orthorhombic tantalum niobium oxide TaNbO5 (space group Pmn2_1) (under biaxial strain of -1.5% in the (001) plane) was studied in PET-OMat-S (machine-learned potential), where its energy difference ΔE with respect to the unstrained lattice equals 5.065 meV per atom and its average of the two in-plane principal stresses (tension taken as positive) equals -3.894 GPa.

rhombohedral ordered HgS0.6Se0.4 (space group R3m) (under biaxial strain of +2% in the (0001) plane) was studied in PW91, where its energy difference ΔE with respect to the unstrained lattice equals 5.724 meV per atom and its average of the two in-plane principal stresses (tension taken as positive) equals 1.594 GPa.

rutile VO2 (space group P42/mnm) (-2% biaxial strain in the (001) plane) was studied in GGA-PBEsol, where its strain perpendicular to the (001) plane equals 1.581 %.

Within DFT-LDA, cuprite-type Ag2O is found to have a formation energy from the elements of -0.18 eV atom⁻¹. As measured, it has a formation enthalpy of -31 kJ/mol (298 K, Kubaschewski thermochemical tables).

rhombohedral Nb2CSi (space group R-3m) (10 GPa) was studied in r²SCAN, where its DOS near E_F (about ±0.2 eV) equals 0.543 states/eV per atom and its average v_F equals 4.578 10⁵ m/s.

Within GGA-PBEsol, rhombohedral barium lead sulfide BaPbS2 (space group R-3m) (-1% strain applied along the [11-20] axis) is found to have a computed lowest direct bandgap of 1.712 eV.

Within HSE06@PBE, tetragonal indium aluminum antimonide In2AlSb3 (space group I-4m2) (under biaxial strain of -0.5% in the (001) plane) is found to have a computed electronic band gap of 0.78 eV.

Within GGA-PBE, trigonal barium cadmium phosphide BaCd2P2 (space group P-3m1) (constrained to the BaCd2As2 lattice) is found to have a compression modulus of 34 GPa.

LaSn2NbO6 (space group P4/mmm) was studied in GGA-PBEsol, where its formation energy from the elements equals -1.79 eV atom⁻¹.

Within GGA-PBE, trigonal TiSiO4 (space group P-3m1) (4 GPa) is found to have an average volume per atom of 19.9 Å³ per atom.

trigonal AlBNP (space group P3m1) was studied in GGA-PBEsol, where its VRH shear modulus G equals 114.7 GPa, its Hill Young's modulus E_H equals 281.4 GPa, its elastic modulus C11 equals 369.5 GPa, its elastic modulus C12 equals 85.33 GPa and its elastic modulus C13 equals 60.30 GPa.

Within GGA-PBEsol, TiPO4 (space group Cmcm) (+1% biaxial strain in the (010) plane, other dimensions held) is found to have an average nearest-neighbor distance ⟨d_NN⟩ of 1.622 Å, a minimum distance from O to its nearest neighbors of 1.537 Å and a first-shell O bond distance (max.) of 1.584 Å.

orthorhombic Al3BP2As2 (space group Pmm2) was studied in SevenNet-0 (machine-learned potential), where its frequency of the lowest Γ-point optical mode (negative values denote imaginary frequencies) equals 87.09 cm⁻¹.

Within SevenNet-0 (machine-learned potential), Na6AsBi (space group P-6m2) is found to have an elastic modulus C44 of 6.45 GPa, a ν_H of 0.346, a longitudinal sound velocity v_l (polycrystalline) of 2.868 km s⁻¹, an aggregate shear-wave velocity V_S of 1.390 km s⁻¹ and a θ_D from elastic constants of 151.6 K.

Within r²SCAN, arsenolamprite (As) (+3% [001] uniaxial strain, lateral dimensions fixed) is found to have a computed electronic band gap of 0.00 eV. Experimentally, unstrained As (black arsenic, Cmce) has a band gap of 0.3 eV (direct, bulk).

Within GGA-PBEsol, MgScGaSnN4 (space group Pm) (+3.6% biaxial strain in the (100) plane, other dimensions held) is found to have an energy difference ΔE with respect to the unstrained lattice of 33.83 meV per atom and an average of the two in-plane principal stresses (tension taken as positive) of 10.42 GPa.

monoclinic indium aluminum oxide InAlO3 (space group Cc) was studied in PET-MAD-S 1.6+D3(BJ) (machine-learned potential), where its average volume per atom equals 14.8 Å³ per atom.

Within PBE+U, monoclinic silver cobalt hafnium fluoride AgCoHf2F11 (space group C2/m) is found to have a formation energy from the elements of -3.43 eV atom⁻¹.

Within GGA-PBEsol, orthorhombic In2Ga3P2As3 (space group Imm2) (-3% strain applied along the [001] axis) is found to have a hole effective mass (harmonic mean over directions) of 0.081 m_0, an energy difference ΔE with respect to the unstrained lattice of 4.596 meV per atom and a uniaxial tensile stress (negative in compression) of -1.982 GPa.

An atomically thin sheet of niobium sulfide NbS2 was studied in GFN1-xTB (tight binding), where its DOS near E_F (about ±0.2 eV) equals 1.168 states/eV per atom.

wurtzite InSb (space group P63mc) (-1.5% uniaxial strain along [1-100]) was studied in PET-OMAD-S (machine-learned potential), where its energy difference ΔE with respect to the unstrained lattice equals 1.200 meV per atom and its uniaxial tensile stress (negative in compression) equals -0.726 GPa.

Within SevenNet-l3i5 (machine-learned potential), monoclinic scandium gallium aluminum nitride ScGa2AlN4 (space group Pm) (+1% strain applied along the [010] axis) is found to have an energy difference ΔE with respect to the unstrained lattice of 0.815 meV per atom and a uniaxial tensile stress (negative in compression) of 2.139 GPa.

Within PBE+U, monoclinic Rb4VSbO5 (space group Cm) is found to have an average volume per atom of 25.5 Å³ per atom.

monoclinic scandium aluminum indium nitride Sc6AlInN8 (space group P2/m) (+1% [010] uniaxial strain, lateral dimensions fixed) was studied in GGA-PBE, where its average nearest-neighbor distance ⟨d_NN⟩ equals 2.215 Å, its minimum distance from In to its nearest neighbors equals 2.271 Å and its first-shell In bond distance (max.) equals 2.305 Å.

Within GGA-PBEsol, rhombohedral titanium molybdenum nitride TiMoN (space group R3m) is found to have a DOS near E_F (about ±0.2 eV) of 0.567 states/eV per atom and an average v_F of 3.664 10⁵ m/s.

Within GGA-PBEsol, monoclinic cadmium tin oxide CdSnO3 (space group C2/m) (under biaxial strain of -1.2% in the (001) plane) is found to have an a-axis length of 13.77 Å, a unit cell dimension b of 3.250 Å, a cell parameter along the c axis of 6.408 Å, a crystallographic density D_x of 6.683 g/cm³, an average nearest-neighbor distance ⟨d_NN⟩ of 2.049 Å and a minimum distance from O to its nearest neighbors of 1.963 Å. Experiment gives unstrained CdSnO3 (perovskite type, Pnma) a density of 7.615 g/cm³ (X-ray cell volume).

Within rev-vdW-DF2, Cu2ZnTiS4 (space group I-42m) is found to have an average volume per atom of 19.0 Å³ per atom.

Within SCAN, ZrGeSi2O8 (space group P2/m) is found to have a hole effective mass (harmonic mean over directions) of 1.588 m_0.

Within optB88-vdW, tetragonal tantalum tungsten nitride TaWN2 (space group P4/mmm) is found to have a computed electronic band gap of 0.00 eV.

Li8HfO6 (space group R-3) was studied in GGA-PBE (remark: doubtful), where its CBM effective mass equals 1.57 m_0.

Within GGA-PBE, rocksalt HfN (remark: without LO-TO splitting) is found to have a highest optical phonon frequency at Γ of 487 cm⁻¹.

tetragonal ordered Mg0.8Zn0.2O (space group I4/m) (under biaxial strain of +2% in the (001) plane) was studied in rigid-ion Morse (force field), where its average volume per atom equals 9.7 Å³ per atom.